DFT results

DD-r²SCANH run on ZrSn3S4Se4 in No. 156 finished: calculated band gap = 1.21 eV
HSE run on In7P2As2Sb3 in No. 160, +2.4% axial strain in the [0001] direction finished: calculated band gap = 0.00 eV
PBE0+SOC run on SrBi2O4 in No. 12, (100) biaxial strain, ε = -0.75% finished: calculated band gap = 4.30 eV
HSE run on RuNiGaSi in No. 47 finished: calculated band gap = 0.00 eV
DD-r²SCANH run on SrMg3SnN4 in No. 8, (001) biaxial strain, ε = +1.5% finished: calculated band gap = 2.63 eV
optB88-vdW run on Ruddlesden-Popper Ba2SnO4 in No. 139, +0.5% axial strain in the [001] direction finished: calculated band gap = 2.87 eV
WC run on GeSi2 in P-3m1, at 0.5 GPa finished: calculated band gap = 0.44 eV
HSEsol run on MnCo2Sn in P4/mmm finished: calculated band gap = 0.00 eV
HSE run on Cu2GeO3 in No. 44 (remark: doubtful) finished: calculated band gap = 1.30 eV
HSE run on WTaNbAl9 in Fmm2 finished: calculated band gap = 0.00 eV
r²SCANh run on SrZnO2 in No. 63, lattice parameters set to BaZnO2 values finished: calculated band gap = 2.97 eV; vs measured: SrZnO2 (Pnma): band gap = 3.95 eV (nanostructure, optical absorption edge)
DSH run on AuHSe in No. 39 finished: calculated band gap = 2.50 eV
B1WC run on Al2B3N5 in No. 44, (001) biaxial strain, ε = +1% finished: calculated band gap = 4.40 eV
HISS run on BeHg5Se4Te2 in No. 156 finished: calculated band gap = 0.19 eV
MS2 run on La3Zn2Sn2 in No. 71 finished: calculated band gap = 0.00 eV
PBE0-1/3 run on Al4P2AsSb in No. 25, P = 0.5 GPa finished: calculated band gap = 2.21 eV
GGA-PBEsol run on K3SbTe4 in I-43m finished: calculated band gap = 0.21 eV
sX-LDA run on Zn2STe in No. 156, +3% strain along [0001], no Poisson relaxation finished: calculated band gap = 0.78 eV; vs measured: unstrained ZnS0.5Te0.5 (alloy): band gap = 2.36 eV
DD-RSH-CAM run on NaO in No. 136 finished: calculated band gap = 7.01 eV
MS1 run on Zr2TiAu in No. 123 finished: calculated band gap = 0.00 eV
r²SCAN run on hexagonal close-packed Rh, P = 4 GPa finished: calculated band gap = 0.00 eV; vs measured: Rh (Fm-3m) at ambient pressure: band gap = 0 eV (a metal, no gap)
HSE run on Ga3B4P7 in No. 119 finished: calculated band gap = 1.11 eV
DD-PBE0 run on Li4CuNCl2 in No. 71 finished: calculated band gap = 3.27 eV
rMGGAC run on RbTaF3 in No. 221, (001) biaxial strain, ε = -0.75% finished: calculated band gap = 0.00 eV
SG4 run on Pb2SnS3 in Immm, +0.5% biaxial strain in the (010) plane finished: calculated band gap = 0.00 eV
HSE run on In3PSb2 in P3m1 finished: calculated band gap = 0.00 eV
HSE run on AsNO in No. 9, lattice parameters set to PNO values finished: calculated band gap = 4.39 eV
GGA-PBEsol run on In2GaN3 in No. 156 finished: calculated band gap = 0.00 eV
HSE run on BeCu2SnSe3S in No. 1 finished: calculated band gap = 1.41 eV
revTPSS run on W2RuAl3 in No. 194 finished: calculated band gap = 0.00 eV
DFT-LDA run on CsScSe2 in R-3m finished: calculated band gap = 1.17 eV
HSE run on Ba2GeTe4 in No. 11 finished: calculated band gap = 1.24 eV